Computed values

[PET-OMAD-S (machine-learned potential)] MgCd5S2Te4 (P3m1, No. 156), at 3 GPa: volume = 28.9 Å³ per atom
[HSE06] Zn2HgSbI3 (Pm): volume = 38.9 Å³ per atom
[GAM] PbTe (P6_3/mmc, No. 194), ε_[11-20] = -1.6%, uniaxial: volume = 39.0 Å³ per atom [observed: unstrained PbTe (Fm-3m): volume = 29.18 Å³/atom (diffraction)]
[SevenNet-l3i5+D3(BJ) (machine-learned potential)] Bi2SeSTe (Cm): volume = 29.1 Å³ per atom
[PBEsol] Cd7ZnSe8 (P3m1, No. 156): volume = 27.4 Å³ per atom
[HSE06] LaWF6 (Fm-3m, No. 225): volume = 20.8 Å³ per atom
[r²SCAN+rVV10] Hf3Te2 (I4/mmm, No. 139): volume = 24.8 Å³ per atom
[PBEsol+D3(BJ)] CdHgTe2 (R3m, No. 160): volume = 33.5 Å³ per atom
[PBEsol] InAl3P3Sb (P3m1): volume = 23.7 Å³ per atom
[r2SCAN] Ba3Al2MoO9 (P-3m1, No. 164), at 6 GPa: volume = 11.9 Å³ per atom
[LDA] BaAgSiGe2 (I4mm, No. 107): volume = 21.0 Å³ per atom
[LDA] LaWN3 (P21/m): volume = 15.9 Å³ per atom
[AM05] HfZrB4 (P6/mmm, No. 191): volume = 9.9 Å³ per atom
[PBEsol] Li5AuO4 (C2/m, No. 12): volume = 10.1 Å³ per atom
[AM05] GaAl2BN4 (I-4, No. 82), under biaxial strain of -3% in the (001) plane: volume = 9.1 Å³ per atom
[LDA+U] W2CrSe4Te2 (P3m1, No. 156), ε_[0001] = -3.6%, uniaxial (remark: not the ground state; doubtful): volume = 20.7 Å³ per atom
[PET-OMat-S (machine-learned potential)] Ta2Nb2CN (Imm2, No. 44): volume = 14.0 Å³ per atom
[r2SCAN] BaLaCl5 (C2/c): volume = 27.7 Å³ per atom
[MACE-MPA-0 (machine-learned potential)] Ni2SiO4 (Fd-3m, No. 227): volume = 9.6 Å³ per atom [observed: volume = 9.30 Å³/atom (293 K, diffraction)]
[r2SCAN] CaEr2S3 (P-3m1, No. 164): volume = 22.0 Å³ per atom
[r2SCAN] Al5Ge3 (P1, No. 1) (remark: doubtful: it relaxed to a cell whose proportions differ from the given one's by over 8%): volume = 20.8 Å³ per atom
[r2SCAN] WAl (P4/nmm, No. 129): volume = 15.4 Å³ per atom
[HISS] MgSc2In3 (P2/m, No. 10): volume = 22.2 Å³ per atom
[OFR2] Na3LuO3 (Pm-3m, No. 221): volume = 13.6 Å³ per atom